Computed values

KTbS2 (space group R-3m)
functional: r2SCAN and r2SCAN+rVV10
clamped-ion dielectric permittivity ε(∞): 4.53
ionic dielectric constant: 6.66
refractive index n: 2.13
birefringence Δn: 0.263
electronic zero-frequency reflectivity R(0): 0.130
electronic part of the polarisability (αel): 13.2 Å³ per formula unit

Bi₂(SeO₃)₂(SeO₄) (space group C2/c)
functional: r2SCAN
r.m.s. amplitude of vibration of bismuth parallel to the a axis at 298 K: 0.133 Å
rms displacement u_rms of Bi along [010] at T = 298 K: 0.114 Å
rms vibrational amplitude of bismuth in the c direction at 298 K: 0.104 Å
r.m.s. amplitude of vibration of selenium parallel to the a axis at 298 K: 0.113 Å
rms displacement u_rms of Se along [010] at T = 298 K: 0.116 Å
rms vibrational amplitude of selenium in the c direction at 298 K: 0.106 Å

Hf₆NiGa₂ (space group P6̄2m)
functional: PBEsol + spin-orbit coupling
superconducting gap Δ: 0.53 meV
relative spread of the superconducting gap: 77 %
superconducting London penetration depth: 69 nm
ξ: 76 nm
phonon-enhanced Sommerfeld coefficient: 34 mJ/(K² mol of formula units)
density of states at the Fermi level for both spins: 0.90 per eV per atom

MgHfPt₂Sb₂ (space group I4̄2d)
functional: HSE06 + spin-orbit coupling
a-axis Seebeck coefficient αa (undoped, T = 300 K): -64 uV/K
a-axis Seebeck coefficient αa (undoped, T = 600 K): 2 uV/K
a-axis Seebeck coefficient αa (undoped, T = 900 K): 37 uV/K
Seebeck tensor component Scc at 300 K without doping: -31 uV/K
Seebeck tensor component Scc at 600 K without doping: -18 uV/K
Seebeck tensor component Scc at 900 K without doping: 9 uV/K

BaAl₂Se₄ (space group Cccm)
functional: r2SCAN+rVV10
r.m.s. amplitude of vibration of selenium parallel to the a axis at 298 K: 0.102 Å
rms displacement u_rms of Se along [010] at T = 298 K: 0.115 Å
rms vibrational amplitude of selenium in the c direction at 298 K: 0.114 Å

tugtupite (Na₄BeAlSi₄O₁₂Cl), evaluated at temperature T = 600 K
functional: r2SCAN
median mean free path (MFP) of heat-conducting phonons: 15 nm
median group velocity of heat-carrying phonons: 3.4 km s⁻¹
median lifetime of heat-carrying phonons: 3.5 ps

Sr₃HoRhO₆ (space group R3̄c)
functional: r2SCAN
square root of the per-axis mean-square displacement (MSD) of Sr at 0 K: 0.038 Å
square root of the per-axis mean-square displacement (MSD) of Ho at 0 K: 0.029 Å
square root of the per-axis mean-square displacement (MSD) of Rh at 0 K: 0.030 Å
square root of the per-axis mean-square displacement (MSD) of O at 0 K: 0.056 Å

Ga₄GeSb₂Se (space group I4̄2m), electrons
functional: HSE06 + spin-orbit coupling
maximum S²σ/τ at 300 K: 4.1 ×10¹⁰ W/(m K² s)
maximum S²σ/τ at 600 K: 13 ×10¹⁰ W/(m K² s)
maximum S²σ/τ at 900 K: 28 ×10¹⁰ W/(m K² s)

KNiIO₆ (space group P312)
functional: r2SCAN
peak center of the strongest Raman line: 600 cm⁻¹
area % of the strongest Raman peak: 40
Raman efficiency dS/dΩ of the most intense line: 1600 ×10⁻⁹ per cm per sr
Raman scattering efficiency dS/dΩ summed over all modes: 4000 ×10⁻⁹ per cm per sr
Tr(ε∞)/3: 4.36

Ba(O₂)₃ (space group Pbca)
functional: r2SCAN
remark: has imaginary modes
min. phonon freq. (imag. as negative): -27 cm⁻¹

ordered TiGe₁.₅Si₀.₅ (space group C222₁)
functional: r2SCAN
relative change in cell parameter a (%) for a relative volume change of 1%: 0.37
percentage b-axis strain at 1% volumetric strain: 0.41
percentage change in lattice constant c for a volume change of 1%: 0.23

ScNbS₄ (space group C2/m)
functional: r2SCAN + spin-orbit coupling
remark: The undoped crystal's own electrons and holes change the coefficient by 10 μV/K or more up to 10²⁰ per cm³ at 300 K, up to 10²⁰ at 600 K and up to 10²⁰ at 900 K, and the second set's often at heavier doping and lower temperature too. Those values, of which some even have their sign reversed, hang on the gap, and on giving electrons and holes the same relaxation time. r2SCAN usually makes a gap too narrow. HSE06 gives these bands a gap of 0.32 eV
lowest principal conductivity over scattering time at 300 K without doping: 0.51 ×10¹⁸ per Ω m s
lowest principal conductivity over scattering time at 600 K without doping: 1.9 ×10¹⁸ per Ω m s
lowest principal conductivity over scattering time at 900 K without doping: 4.4 ×10¹⁸ per Ω m s

Ba₃UVS₆ (space group R3̄c), evaluated at temperature T = 300 K
functional: r2SCAN+rVV10
κph ∥ a: 1.7 W/(m K)
LTC along the b-axis: 1.7 W/(m K)
lattice thermal conductivity along the c axis: 2.4 W/(m K)

BaZnTeO₅ (space group C2/c)
functional: r2SCAN
remark: has imaginary modes
min. phonon freq. (imag. as negative): -33 cm⁻¹
upper limit of the phonon spectrum: 781 cm⁻¹

AsI₃ (space group R3̄)
functional: r2SCAN+rVV10
remark: without LO-TO splitting
highest optical phonon frequency at Γ: 203 cm⁻¹
expt.: highest zone-centre phonon = 216 cm⁻¹ (solid-state vibrational spectra)

SrCaGaGeN (space group P21/m)
functional: r2SCAN
remark: may be too low, without LO-TO splitting
upper limit of the phonon spectrum: 669 cm⁻¹

Na₂ZrSe₃ (space group C2/m), holes
functional: HSE06 + spin-orbit coupling
maximum S²σ/τ at 300 K: 5.0 ×10¹⁰ W/(m K² s)
maximum S²σ/τ at 600 K: 16 ×10¹⁰ W/(m K² s)
maximum S²σ/τ at 900 K: 29 ×10¹⁰ W/(m K² s)

SrPtAs (space group P6₃/mmc)
functional: PBEsol + spin-orbit coupling
intraband plasma frequency Ωp: 4.6 eV
RMS Fermi speed: 0.55 ×10⁶ m/s
ω_log: 9.8 meV
ħω̄_2: 12 meV
electron-phonon coupling constant λ times mean square phonon energy: 99 meV²
phonon energy at 50% of the integrated e-ph coupling strength λ: 8.8 meV

Hf₆NiSb₂ (space group P6̄2m)
functional: r2SCAN
intraband plasma frequency Ωp: 3.3 eV
RMS Fermi speed: 0.39 ×10⁶ m/s
density of states at the Fermi level for both spins: 0.56 per eV per atom
λe-ph: 0.36
transport EPC parameter: 0.45
phonon energy at 50% of the integrated transport EPC strength λtr: 12 meV

Hf₂Pd (space group I4/mmm)
functional: PBEsol + spin-orbit coupling
intraband plasma frequency Ωp: 4.6 eV
RMS Fermi speed: 0.53 ×10⁶ m/s
density of states at the Fermi level for both spins: 0.56 per eV per atom
λe-ph: 0.33
transport EPC parameter: 0.32
phonon energy at 50% of the integrated transport EPC strength λtr: 11 meV

Ag₃P₁₁ (space group Cm), evaluated at temperature T = 300 K
functional: r2SCAN
lattice thermal conductivity: 2.1 W/(m K)
lattice thermal conductivity without isotope scattering: 2.1 W/(m K)
lattice thermal conductivity κL for 100 nm grains: 1.1 W/(m K)
phonon thermal diffusivity: 1.2 mm²/s
isochoric volumetric heat capacity: 1.73 MJ/(m³ K)
heat-capacity-weighted relative anharmonic linewidth (% of phonon frequency): 2.0

CuScS₂ (space group Pnma), evaluated at temperature T = 300 K
functional: r2SCAN
κph ∥ a: 2.1 W/(m K)
LTC along the b-axis: 2.4 W/(m K)
lattice thermal conductivity along the c axis: 2.0 W/(m K)

Nb₅Pd₄P₄ (space group I4/m)
functional: r2SCAN
remark: without LO-TO splitting
highest optical phonon frequency at Γ: 381 cm⁻¹

Hg₂GeSiAs₄ (space group I4̄)
functional: r2SCAN+rVV10
square root of the per-axis mean-square displacement (MSD) of Hg at 298 K: 0.164 Å
square root of the per-axis mean-square displacement (MSD) of Ge at 298 K: 0.099 Å
square root of the per-axis mean-square displacement (MSD) of Si at 298 K: 0.097 Å
square root of the per-axis mean-square displacement (MSD) of As at 298 K: 0.112 Å